Calculations on C$_{22}$H$_{18}$Cl$_2$N$_2$Pd (P$\bar{1}$, triclinic) (external pressure of 4 GPa) with r²SCAN+D3(BJ) yield a minimum optical phonon frequency ω$_{min}$ at the Γ point (imaginary modes negative) of 69.97 cm^-1.

Calculations on Hf5Pd (Cmmm) (+1% uniaxial strain along [100], other dimensions held) with DFT-PBEsol yield an average DOS within approximately ±0.2 eV of the Fermi level of 1.205 states/eV per atom, a strain-induced change in total energy of 1.117 meV per atom and a σ (uniaxial, tension positive) of 1.883 GPa.

Calculations on UZr$_2$O$_6$ (C2/m, monoclinic) with DFT-HSE06 yield a maximum atom-resolved spin moment of 1.987 μ_B.

Calculations on FePt$_4$Ni$_2$Pd (Pm, monoclinic) with EAM (force field) yield a bulk modulus K of 228 GPa.

Calculations on corundum-type Mg$_4$Ta$_2$O$_9$ (+2% (11$\bar{2}$0) biaxial strain, out-of-plane dimension fixed) with DFT-PBEsol yield an electron effective mass m* of 1.19 mₑ.

With TM, we obtain for LaSiO (R$\bar{3}$m, rhombohedral) a V/N of 20 Å^3/atom.

Calculations on InGaNSb (P3m1, trigonal) with vdW-DF3-opt1 (remark: doubtful: it includes the strain energy of another functional's geometry) yield an E$_{form}$ of 0.0 eV atom⁻¹.

Calculations on Si$_{13}$C (Imm2, orthorhombic) with MEAM (force field) yield a Hill shear modulus of 65.46 GPa, a Young's modulus (Voigt–Reuss–Hill average) of 162.7 GPa, a ν$_H$ of 0.242, an empirical-model Hv of 9.885 GPa, a longitudinal wave velocity of the polycrystalline aggregate of 8.946 km/s and a transverse wave speed c$_T$ in a polycrystalline solid of 5.217 km/s.

Calculations on TiIrGe (P$\bar{6}$m2, hexagonal) with RPA@r²SCAN yield an E$_{form}$ of -0.7 eV atom⁻¹.

Calculations on Ba4Pt2AuZn (P-6m2) (+1.6% biaxial strain in the (11-20) plane) with DFT-r2SCAN yield an average DOS within approximately ±0.2 eV of the Fermi level of 0.686 states/eV per atom, a strain-induced change in total energy of 1.336 meV per atom and an average in-plane stress (tensile positive) of 0.378 GPa.

Calculations on C$_{30}$H$_{12}$O$_4$ (P$\bar{1}$, triclinic) with DSH yield a calculated band gap of 2.7 eV. Experimentally, C30H12O4 (P-1) has an optical gap of 2.2 eV (film, UV-vis absorption onset).

Calculations on HfTa$_5$C$_3$Ge$_3$ (P3m1, trigonal) with optB88-vdW (remark: doubtful: it includes the strain energy of another functional's geometry) yield an E$_{form}$ of 0.1 eV atom⁻¹.

With evGW0@r²SCAN, we obtain for carbon dioxide (Pbcn, orthorhombic) a calculated band gap of 11.1 eV.

With DFT-HSE06, we obtain for Sr4SiGe3 (Cm) a V/N of 29 Å^3/atom.

Calculations on La4CuAg2In (R-3m) with SOGGA yield a V/N of 26 Å^3/atom.

Calculations on C5N4 (R3c) with HSE12 yield a calculated band gap of 8.1 eV.

Calculations on ZrNiGe$_4$ (P4/mmm, tetragonal) (biaxially strained by -1% in the (001) plane) with AM05 yield an average DOS within approximately ±0.2 eV of the Fermi level of 0.433 states/eV per atom.

With WC, we obtain for Zr$_2$Nb$_2$B$_3$ (C2/m, monoclinic) (at the lattice parameters of Zr$_2$Nb$_2$C$_3$) an average DOS within approximately ±0.2 eV of the Fermi level of 0.592 states/eV per atom.

With WC, we obtain for Cs$_2$PdHg$_2$Cl$_8$ (C2/m, monoclinic) (at the lattice parameters of Rb$_2$PdHg$_2$Cl$_8$) (remark: doubtful: it relaxed to a cell whose proportions differ from the given one's by over 8%) an electron effective mass m* of 2.19 mₑ.

Calculations on Fe$_3$Cu$_4$ (R3, rhombohedral) (biaxially strained by +3% in the (10$\bar{1}$0) plane) with HSE12 yield a calculated band gap of 0.0 eV.

With DFT-PBEsol, we obtain for NbCoSi (F$\bar{4}$3m, cubic) (at the lattice parameters of MoCoSi) a magnetization M of 0.0 Bohr magnetons per atom.

With rev-vdW-DF2, we obtain for Li$_2$MgCdF$_6$ (P4/mmm, tetragonal) a V/N of 15 Å^3/atom.

With PBEsol+DMFT, we obtain for CoIr3Ge2 (P-6m2) a highest long-lived on-site d-electron moment in the paramagnetic (PM) phase of 0.240 μ_B, a maximum instantaneous local moment of a d shell of 1.440 μ_B and a quasiparticle mass enhancement of 1.217.

Calculations on plutonium trihydride (P6$_3$/mmc, hexagonal) with DFT-r2SCAN yield an E$_{form}$ of -0.6 eV atom⁻¹. Experimentally, PuH3 (phase not stated) has a formation enthalpy of -33 kcal/mol, or -0.358 eV/atom (298 K).